Simulation summary

crystal, space group, system, theory, result, measured
SnAgMgLi, "F-43m, No. 216", -, PET-OMAD-S (machine-learned potential), VRH shear modulus G 13.44 GPa; VRH-averaged elastic modulus E 37.33 GPa; elastic constant C11 56.63 GPa; elastic constant C12 55.37 GPa; elastic constant C44 41.82 GPa; ν_VRH 0.389, -
wurtzite ZnSe, P63mc, -, DFT-PBEsol, VRH shear modulus G 28.11 GPa; VRH-averaged elastic modulus E 73.78 GPa; elastic constant C11 105.8 GPa; elastic constant C12 50.57 GPa; elastic constant C13 38.28 GPa, "ZnSe (F-43m): shear modulus = 29.1 GPa; ZnSe (zincblende, F-43m): Young's modulus = 67 GPa"
YScN2, P3m1, -, PET-OMAD-S (machine-learned potential), VRH shear modulus G 53.31 GPa; VRH-averaged elastic modulus E 141.8 GPa; elastic constant C11 193.2 GPa; elastic constant C12 145.9 GPa; elastic constant C13 92.38 GPa; elastic constant C33 207.7 GPa, -
B1 RbCl, -, under 0.5 GPa pressure, DFT-PBE, VRH shear modulus G 8.16 GPa; VRH-averaged elastic modulus E 21.06 GPa; elastic constant C11 38.22 GPa; elastic constant C12 6.07 GPa; elastic constant C44 4.99 GPa, "RbCl (Fm-3m) at ambient pressure: shear modulus = 7.4 GPa (polycrystal, 298 K), C44 = 4.68 GPa; RbCl (cubic, Fm-3m) at ambient pressure: Young's modulus = 21 GPa (polycrystal, 293 K), C11 = 36.1 GPa (298 K); RbCl (rocksalt, Fm-3m) at ambient pressure: C12 = 6.3 GPa"
wurtzite CdSe, -, -, DFT-PBEsol, VRH shear modulus G 14.81 GPa; VRH-averaged elastic modulus E 40.60 GPa; elastic constant C11 72.98 GPa; elastic constant C12 44.54 GPa; elastic constant C13 38.01 GPa, "shear modulus = 15.29 GPa (polycrystal, 295 K, from pulse-echo speeds of sound), Young's modulus = 42.17 GPa (polycrystal, 295 K, from pulse-echo speeds of sound), C11 = 74 GPa (hexagonal, class 6mm), C12 = 46.1 GPa (wurtzite), C13 = 39.3 GPa (at room temperature, on a single crystal)"
rhombohedral Al4C3, -, under 8 GPa pressure, DFT-PBEsol, VRH shear modulus G 121.6 GPa; VRH-averaged elastic modulus E 302.2 GPa; elastic constant C11 373.8 GPa; elastic constant C12 151.3 GPa; elastic constant C13 72.52 GPa, -
HgTe, "F-43m, No. 216", under 4 GPa pressure, DFT-PBEsol, VRH shear modulus G 11.75 GPa; VRH-averaged elastic modulus E 33.17 GPa; elastic constant C11 70.59 GPa; elastic constant C12 58.50 GPa; elastic constant C44 18.29 GPa; ν_VRH 0.412, "HgTe (F-43m) at ambient pressure: shear modulus = 14.6 GPa (290 K, Hill average from single-crystal stiffnesses), Young's modulus = 39.4 GPa (290 K, Hill average from single-crystal stiffnesses), C44 = 21.16 GPa (single crystal, 290 K, ultrasonic), Poisson's ratio = 0.35 (290 K, Hill average from single-crystal stiffnesses); HgTe (zincblende, F-43m) at ambient pressure: C11 = 54.8 GPa (290 K), C12 = 38.1 GPa (290 K)"
Al4Pt, "I4/mmm, No. 139", -, EAM (force field), VRH shear modulus G 39.70 GPa; VRH-averaged elastic modulus E 105.6 GPa; elastic constant C11 179.5 GPa; elastic constant C12 75.93 GPa; elastic constant C13 79.96 GPa; elastic constant C33 119.3 GPa, -